1. Ba2ZrHfO6 in Fm-3m, no. 225: DFT (PBEsol) V/N 15 A^3/atom
2. Ti2ZrN3 in P-3m1: MACE-MPA-0 (machine-learned potential) ΔEf -1.7 eV per atom
3. FePt2Ni2 in Imm2: DFT (PBE) (remark: doubtful: it includes the strain energy of another functional's geometry) ΔEf -0.1 eV per atom
4. cubic germanium telluride in Fm-3m, no. 225: DFT (PBEsol) V/N 26 A^3/atom [experimental value: volume 27.16 Å³/atom (diffraction)]
5. Sc2InGaN4 in P21/m, no. 11, biaxially strained by -0.8% in the (001) plane: DFT (PBEsol) theoretical bandgap 1.3 eV
6. TiSi2C3 in P63mc: GLLB-SC theoretical bandgap 2.0 eV
7. TaNbMo2Al12 in Pmmm, no. 47, -2.4% strain applied along the [100] axis: DFT (PBEsol) density of states within about 0.4 eV of the Fermi energy 0.366 states/eV per atom, energy relative to the unstrained structure 3.709 meV/atom, uniaxial stress σ (positive in tension) -3.311 GPa
8. Ca5ZnO6 in P-6m2, no. 187, biaxially strained by -1.5% in the (0001) plane: rigid-ion Morse (force field) V/N 16 A^3/atom